Simulation summary

potassium tetrafluoroaurate in #140
functional: DFT-PBE
volume: 18.5 Å³ per atom
experiment: volume 17.01 Å³/atom (diffraction)

Co6PtMn in #123
functional: DFT-PBEsol
remark: not the ground state; doubtful
net magnetic moment: 1.46 μB per atom

HgCd3S3Se in #6, -1.5% uniaxial strain parallel to [001]
functional: PBE+D3
hole mass (harmonic mean over directions): 0.218 m_e
energy relative to the unstrained cell: 0.638 meV/atom
uniaxial stress, positive in tension: -0.526 GPa

ScSbSeTe2, 2D sheet, uniaxially strained by +1% along a shortest lattice vector, transverse dimensions unchanged
functional: DFT-PBE
remark: doubtful
electron affinity: 5.02 eV

VPt2Si3 in Pmc21, -1.2% biaxial strain in the (001) plane
functional: DFT-r2SCAN
density of states within about 0.4 eV of the Fermi level: 0.315 states/eV per atom
energy relative to the unstrained cell: 5.024 meV/atom
mean in-plane stress, positive in tension: -4.733 GPa

Sb2Se2Te in R-3m, +1% biaxial strain in the (0001) plane
functional: PET-OMat-S+D3(BJ) (machine-learned potential)
remark: without LO-TO splitting
highest zone-center phonon frequency: 174 cm⁻¹

Ag2I3 in #167
functional: DFT-PBE
volume: 32.9 Å³ per atom

CdZnS2 in P3m1
functional: DFT-PBEsol
remark: doubtful
long-wavelength refractive index (mean over directions): 2.497